DFT results

Calculations on AgF2 in Fmm2 with HSE06+D3 yield a volume of 14.6 Å^3/atom. When AgF2 (Pbca) is measured, the volume is 13.80 Å³/atom (diffraction).
Calculations on orthorhombic strontium zinc oxide in Pnma, No. 62 with DFT-HSE06 yield a volume of 13.8 Å^3/atom. As measured, it has a volume of 13.90 Å³/atom (diffraction).
Calculations on monoclinic C5 Ta4 W2 in C2/m, No. 12 with DFT-r2SCAN yield a volume of 11.5 Å^3/atom.
With DFT-r2SCAN, we obtain for trigonal B6 Hf8 In2 N2 Pb1 Tl1 in P3m1, No. 156 a volume of 14.8 Å^3/atom.
Calculations on orthorhombic Ge1 O8 W2 in P212121, No. 19 with DFT-HSE06 yield a volume of 14.6 Å^3/atom.
Calculations on rhombohedral Cs1 Hf2 N8 Y3 Zr2 in R-3m, No. 166 with r2SCAN+rVV10 yield a volume of 14.0 Å^3/atom.
With rev-vdW-DF2, we obtain for monoclinic Al2 Te5 in C2/c, No. 15 a volume of 33.8 Å^3/atom.
Calculations on tetragonal Ge1 O6 Pb2 in P42/mnm, No. 136 with DFT-r2SCAN yield a volume of 12.3 Å^3/atom.
Calculations on orthorhombic manganese tribromide in Fddd, No. 70 with r2SCAN+rVV10 yield a volume of 26.9 Å^3/atom.
Calculations on rhombohedral ordered MnGe0.75Si0.25 in R3, No. 146 with DFT-r2SCAN yield a volume of 13.2 Å^3/atom.
Calculations on orthorhombic Au2 O6 Zn3 in Cccm, No. 66 with DFT-r2SCAN yield a volume of 13.6 Å^3/atom.
With HSEsol, we obtain for cubic Mg26 Se27 Sn1 in Fm-3m, No. 225 a volume of 20.3 Å^3/atom.
With DFT-r2SCAN, we obtain for high-temperature yttrium borate in C2/c, No. 15 a volume of 12.0 Å^3/atom. As measured, YBO3 (Cmcm) has a volume of 10.89 Å³/atom (diffraction).
With DFT-HSE06, we obtain for SrMg5N4 in P-3m1 a volume of 12.8 Å^3/atom.
With r2SCAN+rVV10, we obtain for Ruddlesden–Popper Cs2SnI2Cl2 in I4/mmm, No. 139 a volume of 41.5 Å^3/atom.
Calculations on Zr9SiTe15 in P3m1 with DFT-r2SCAN yield a volume of 30.8 Å^3/atom.
Calculations on triclinic Ag32 Ir1 N15 O16 S8 in P1, No. 1 with r2SCANh yield a volume of 15.3 Å^3/atom.
With r2SCAN+rVV10, we obtain for trigonal Pt3 Rh4 Se13 in P3, No. 143 a volume of 20.0 Å^3/atom.
With DFT-r2SCAN, we obtain for orthorhombic La1 O14 Ta5 in Pmma, No. 51 a volume of 12.1 Å^3/atom.
With DFT-r2SCAN, we obtain for tetragonal Br5 Cu2 V1 in I4/m, No. 87 a volume of 24.0 Å^3/atom.
Calculations on orthorhombic Ba1 H1 O2 Y1 in Imma, No. 74 with DFT-r2SCAN yield a volume of 16.5 Å^3/atom.
With DFT-HSE06, we obtain for pyroxene NaMnGe2O6 a volume of 11.7 Å^3/atom.
With DFT-r2SCAN, we obtain for orthorhombic lead(II) oxide a volume of 20.5 Å^3/atom. When it is measured, the volume is 19.22 Å³/atom (diffraction).
Calculations on rhombohedral Ag2 Au21 Ba4 Cs2 in R-3m, No. 166 with r2SCAN+rVV10 yield a volume of 23.7 Å^3/atom.